[r²SCAN0] B1 lead sulfide, (111) in-plane biaxial strain of -2%: average volume per atom = 25.8 Å³/atom [observed: unstrained PbS (Fm-3m): volume = 26.15 Å³/atom (diffraction)]
[GGA-PBEsol] Al4Ir5Ge (P4/mmm), +1% [110] uniaxial strain: average volume per atom = 13.6 Å³/atom
[PET-OMat-S (machine-learned potential)] Ir2FeCr (I-4m2): average volume per atom = 12.8 Å³/atom
[r²SCAN+rVV10] Cu3Au-type Ir3Ta: average volume per atom = 14.8 Å³/atom [observed: volume = 14.67 Å³/atom (diffraction)]
[vdW-DF] H (hydrogen) (Pa-3), at 2 GPa: average volume per atom = 8.6 Å³/atom
[r²SCAN] Cu4S3O (I-42m): average volume per atom = 15.7 Å³/atom
[r²SCAN+rVV10] alpha-beryllium chloride (Ibam): average volume per atom = 21.5 Å³/atom [observed: volume = 22.58 Å³/atom (diffraction)]
[SevenNet-0+D3(BJ) (machine-learned potential)] AgBaI2Br (C2): average volume per atom = 37.8 Å³/atom
[HSE] ordered AlSb0.5As0.5 (P4/mmm), +2.4% [110] uniaxial strain: average volume per atom = 21.1 Å³/atom
[r²SCAN] NbLiTe2 (P63/mmc): average volume per atom = 23.0 Å³/atom
[PET-OMAD-S (machine-learned potential)] InAl3P3Sb (Pmm2), +1.5% biaxial strain in the (001) plane: average volume per atom = 23.9 Å³/atom
[GGA-PBEsol] Ga7P4Sb3 (R3m): average volume per atom = 23.6 Å³/atom
[r²SCAN] Al3AgTi (P3m1): average volume per atom = 18.0 Å³/atom
[BEEF-vdW] SO2 (sulfur dioxide) (Aea2), at 2 GPa: average volume per atom = 17.6 Å³/atom [observed: SO2 (Aea2) at ambient pressure: volume = 18.45 Å³/atom (143 K, diffraction)]
[r²SCAN+rVV10] Ti2N (dititanium nitride) (P-3m1): average volume per atom = 12.3 Å³/atom [observed: Ti2N (I41/amd): volume = 12.58 Å³/atom (diffraction)]
[PET-OMAD-S (machine-learned potential)] Cd4SSe2Te (Amm2): average volume per atom = 28.7 Å³/atom
[MACE-MPA-0 (machine-learned potential)] Rb4K4Se3S (Pm): average volume per atom = 35.9 Å³/atom
[SCAN+rVV10] InPdTi (P63/mmc): average volume per atom = 16.9 Å³/atom
[PET-MAD-S 1.6+D3(BJ) (machine-learned potential)] AuRb2Cs2I2Br (Cmmm): average volume per atom = 48.5 Å³/atom
[r²SCAN+D3(BJ)] Sn3PtS4Se2Te2 (P1): average volume per atom = 25.0 Å³/atom
[MACE-MPA-0 (machine-learned potential)] CaGeN (P4/nmm), +2% [001] uniaxial strain: average volume per atom = 16.2 Å³/atom
[GGA-PBEsol] GaBP2 (P-4m2): average volume per atom = 15.5 Å³/atom
[GGA-PBEsol] ordered CdSe0.5Te0.5 (P3m1): average volume per atom = 31.1 Å³/atom
[LDA] In2GeO (R-3m): average volume per atom = 18.6 Å³/atom